DFT results

MgCd2Zn3O6 (P3m1) by DFT-PBE -> volume 14 Å³/atom
CrPS4 (C2/m), biaxially strained by -2.25% in the (001) plane by DFT-HSE06 (remark: doubtful: the step to a band edge, which was taken from another method's bands, may not hold here) -> calculated band gap 1.8 eV; vs measured: unstrained CrPS4 (C2/m): optical gap = 1.4 eV (optical absorption edge)
HfSeS (P-3m1), biaxially strained by +3% in the (0001) plane by PBE+D3(BJ) (remark: without LO-TO splitting) -> highest zone-center phonon frequency 303 cm-1
TiTa2Nb2N5 (R3m) by DFT-PBE -> density of states within about 0.2 eV of the Fermi level 0.459 states/eV per atom
chalcopyrite CuBS2 by DFT-PBE -> volume 14 Å³/atom
KLaTi2O6 (Pmm2), +2.4% strain applied along the [001] axis by DFT-PBE -> volume 13 Å³/atom
YGaAl2N4 (Pm), using the InGaAl2N4 cell parameters by HSEsol -> calculated band gap 3.5 eV
breathing pyrochlore CuGaCr4S8, +1% strain applied along the [111] axis by MACE-MPA-0 (machine-learned potential) -> energy relative to the unstrained cell 0.624 meV/atom, uniaxial stress, positive in tension 1.131 GPa
InGaZnO4 (R3m), -3% uniaxial strain along [11-20] by PET-MAD-S 1.6 (machine-learned potential) -> volume 12 Å³/atom
ferroelectric LiNbO3 (R3c) by DFT-PBE -> shear modulus (Hill average) 56.79 GPa, Young's modulus (Hill average) 144.2 GPa, elastic constant C11 185.1 GPa, elastic constant C12 58.06 GPa, elastic constant C13 60.16 GPa; vs measured: shear modulus = 68 GPa, Young's modulus = 170 GPa, C11 = 203 GPa (single crystal, constant field), C12 = 55 GPa (single crystal, 298 K), C13 = 75 GPa (single crystal, constant field)
ordered PbS0.8Se0.2 (I4/mmm), external pressure of 1.5 GPa by DFT-r2SCAN -> volume 26 Å³/atom
hcp Ag (P63/mmc) by DFT-PBE -> volume 18 Å³/atom; vs measured: volume = 17.81 Å³/atom (diffraction)
Ta6C5 (C2/m) by PET-OMat-S (machine-learned potential) -> shear modulus (Hill average) 152.1 GPa, Young's modulus (Hill average) 382.4 GPa, Poisson's ratio (Hill average) 0.258, longitudinal speed of sound in a polycrystal 5.713 km/s, transverse speed of sound in a polycrystal 3.265 km/s, elastic Debye temperature 470.2 K
perovskite KCoF3 (Pm-3m) by DFT (LDA) -> net magnetic moment 0.6 μB/atom
ordered Ge0.25Si0.75O2 (C2), +1.2% strain applied along the [010] axis by HSE06@PBE -> calculated smallest direct gap 6.721 eV
Ga3P2As (P3m1) by DFT-PBEsol -> shear modulus (Hill average) 49.72 GPa, Young's modulus (Hill average) 123.5 GPa, elastic constant C11 154.6 GPa, elastic constant C12 47.05 GPa, elastic constant C13 37.28 GPa
Sc2GaAlO6 (R3) by SevenNet-0 (machine-learned potential) -> formation energy -3.0 eV/atom
ordered Ba0.5Sr0.5HfO3 (P4/mmm), biaxially strained by -1.5% in the (001) plane by r2SCAN+rVV10 -> volume 14 Å³/atom
ordered CdS0.4Se0.2Te0.4 (R3m) by DFT-r2SCAN -> lowest optical phonon at the zone centre (negative if imaginary) 21.00 cm⁻¹
ordered Cd0.5Zn0.5O (P3m1) by DFT (LDA) (remark: doubtful: it includes the strain energy of another functional's geometry) -> energy relative to the R3m structure -5.87 meV/atom
Ti2GeO (Cmmm) by DFT-PBEsol -> formation energy -1.3 eV/atom
Al3AsSb2 (P3m1), sheared by +3% between the [0001] and [1-100] axes by DFT-PBE -> energy relative to the unstrained cell 2.301 meV/atom, shear stress 0.872 GPa
HfSTe, sheet by RPBE (remark: doubtful: the gap is so narrow that the bands may be crossed or inverted) -> calculated band gap 0.1 eV
CoNiGe2 (Pmc2_1), +1% strain applied along the [010] axis by AM05 -> density of states within about 0.2 eV of the Fermi level 0.340 states/eV per atom
PbHgZn3S5 (R3m) by r2SCAN+rVV10 -> calculated band gap 0.8 eV
Fe5Co4Pd (P4/mmm), (001) in-plane biaxial strain of +2%, no out-of-plane cell relaxation by vdW-DF-C09 (remark: doubtful: the k-mesh, or the interpolation on it, may be too coarse) -> density of states within about 0.2 eV of the Fermi level 0.730 states/eV per atom, spin polarisation near the Fermi level -58.53 %
cobalt blue (CoAl2O4), biaxially strained by +2.4% in the (001) plane by PET-OMat-S (machine-learned potential) -> energy relative to the unstrained cell 7.862 meV/atom, mean in-plane stress, positive in tension 5.328 GPa
LiGaSiO4 (C2/m), at 12 GPa by DFT-PBEsol -> lowest optical phonon at the zone centre (negative if imaginary) 118.3 cm⁻¹, mean electronic relative permittivity 3.410, long-wavelength refractive index (mean over directions) 1.847
Sr2RuO2S2 (I4/mmm), (110) in-plane biaxial strain of +1.5%, no out-of-plane cell relaxation by DFT-PBEsol -> net magnetic moment 0.3 μB/atom
Ge2In2Te5 (P-3m1) by DFT (LDA) (remark: doubtful) -> density of states within about 0.2 eV of the Fermi level 0.223 states/eV per atom
ordered MoS0.5SeTe0.5 (P3m1) by HSE06+D3(BJ)-ATM -> calculated band gap 0.9 eV
TiNbCo4 (R-3m), sheared by +2.25% between the [1-100] and [0001] axes by DFT-r2SCAN -> mean distance to the nearest neighbour 2.430 Å, shortest distance from Nb to its first shell of neighbours 2.680 Å, longest distance from Nb to its first shell of neighbours 2.958 Å